formula	space group	system	lab value	functional	remark	result
Cd3Te3O10	P21, #4	-	-	HSE06@PBE	-	computed smallest direct gap 3.514 eV
GaCoDy	Pnma, #62	-	-	DFT (PBE)	-	volume 17.8 Å³/atom
NaBaP6	Cm, #8	-	-	DFT (PBE)	-	volume 23.6 Å³/atom
SnSiO4	P21	-	-	r2SCAN meta-GGA	doubtful: it includes the strain energy of another functional's geometry	formation energy -2.26 eV/atom
NiCo2Te4	Fd-3m	-	-	DFT (PBEsol)	-	density of states within about 0.4 eV of the Fermi level 0.414 states/eV per atom
Mg5S2Se2Te	I-4m2, #119	-	-	PET-OMat-S (machine-learned potential)	-	elastic constant C44 21.46 GPa; Poisson's ratio (Hill average) 0.347; longitudinal speed of sound in a polycrystal 4.736 km/s; transverse speed of sound in a polycrystal 2.295 km/s; elastic Debye temperature 257.0 K
CdCaBr4	P2/m, #10	-3% uniaxial strain along [001]	-	PBE+D3(BJ)	-	volume 30.1 Å³/atom
PtRu	R-3m, #166	-	-	PET-MAD-S 1.6 (machine-learned potential)	-	volume 14.3 Å³/atom
L21 Rh2MnGe	-	-	-	LAK	-	density of states within about 0.2 eV of the Fermi level 0.261 states/eV per atom; mean Fermi velocity 6.455 10⁵ m/s; spin polarisation near the Fermi level 85.72 %; largest spin moment on one atom 3.929 μB
SnZr2Pb3O9	P4mm, #99	-	-	DFT (PBEsol)	-	mean distance to the nearest neighbour 2.138 Å; lattice constant a 4.119 Å; mean distance from the Zr site to its 6 nearest neighbours 2.088 Å
CoMo8Si2Sb4	I-42m, #121	-	-	DFT (PBE)	-	computed gap between filled and empty bands at the mesh's k-points, which can be wider than the band gap (0 if under 0.1 eV) 0.00 eV
ScLaO3	R-3c, #167	at 2 GPa	ScLaO3 (Pnma) at ambient pressure: volume = 13.31 Å³/atom (diffraction)	DFT (PBEsol)	-	volume 12.9 Å³/atom
ZnCl2	R-3m, #166	-	-	vdW-DF-C09	-	lowest optical phonon at the zone centre (negative if imaginary) 139.1 cm⁻¹
Zr2VN3	P-3m1, #164	-	-	PET-OMAD-S (machine-learned potential)	-	elastic constant C44 181.8 GPa; Poisson's ratio (Hill average) 0.288; longitudinal speed of sound in a polycrystal 7.564 km/s; transverse speed of sound in a polycrystal 4.128 km/s; elastic Debye temperature 623.1 K
PtTiSSe3	P3m1, #156	on the lattice of SnPtSSe3	-	r²SCAN+D3(BJ)	-	mean distance to the nearest neighbour 2.520 Å; mean distance from the Ti site to its 6 nearest neighbours 2.549 Å
Pb4PtRh	I422, #97	-	-	PET-OMAD-S (machine-learned potential)	-	formation energy -0.10 eV/atom
Zn3CdS2Se2	R3m, #160	+1.2% biaxial strain in the (11-20) plane	-	DFT (PBEsol)	-	energy relative to the unstrained cell 2.341 meV/atom; mean in-plane stress, positive in tension 1.408 GPa
MoCaS2Cl	I-4m2, #119	+1.5% uniaxial strain along [100]	-	DFT-LDA	doubtful	energy relative to the unstrained cell 1.125 meV/atom
Ga2SeS	-	two-dimensional structure, -0.5% biaxial strain in its plane	-	HSE06@PBE	-	computed smallest direct gap 3.571 eV
Mo3WS3Te5	Pm, #6	at 2 GPa	-	rev-vdW-DF2	-	longest distance from Te to its first shell of neighbours 2.736 Å; change in volume -4.494 %
NbTaVC3	C2/m, #12	C2/m order with 56% unlike pairs	-	r2SCAN meta-GGA	-	density of states within about 0.4 eV of the Fermi level 0.417 states/eV per atom; energy relative to the C2/m order with 67% unlike pairs 1.339 meV/atom
wurtzite SnC	-	+1.5% biaxial strain in the (0001) plane	-	optB88-vdW	-	electron effective mass 0.05 m_e
Zr3HfC4	Pm-3m, #221	-1.2% biaxial strain in the (110) plane	-	PET-OMat-S (machine-learned potential)	-	energy relative to the unstrained cell 5.664 meV/atom; mean in-plane stress, positive in tension -5.985 GPa
ZrPbBi2O6	Pmm2, #25	-	-	DFT (PBEsol)	-	volume 17.2 Å³/atom
CoNiGe2	Pmn21	-	-	PET-OMAD-S (machine-learned potential)	-	volume 12.9 Å³/atom
Al5NbTi2	Pmm2, #25	-	-	PET-OMAD-S (machine-learned potential)	-	shear modulus (Hill average) 71.78 GPa; Young's modulus (Hill average) 177.7 GPa
SrMn2As2	P-3m1	+2% biaxial strain in the (0001) plane, other dimensions held	-	PET-OMat-S (machine-learned potential)	not the ground state	energy relative to the unstrained cell 4.381 meV/atom; mean in-plane stress, positive in tension 1.475 GPa
Ga2TeSe	R3m, #160	-	-	optB86b-vdW	-	formation energy -0.42 eV/atom
In2NP	P-4m2, #115	-	-	vdW-DF-C09	-	shear modulus (Hill average) 32.77 GPa; Young's modulus (Hill average) 87.07 GPa; elastic constant C11 141.5 GPa; elastic constant C12 46.41 GPa; elastic constant C13 69.55 GPa; elastic constant C33 108.7 GPa
Al2CoRh	C2/m, #12	-	-	DFT (PBEsol)	not the ground state	lowest optical phonon at the zone centre (negative if imaginary) 149.4 cm⁻¹
rock-salt SnTe	Fm-3m, #225	-	band gap = 0.18 eV (NaCl type, 300 K)	HSE06 hybrid DFT	-	computed smallest direct gap 0.236 eV
AlMg	R-3m, #166	-	-	DFT (PBEsol)	-	volume 19.1 Å³/atom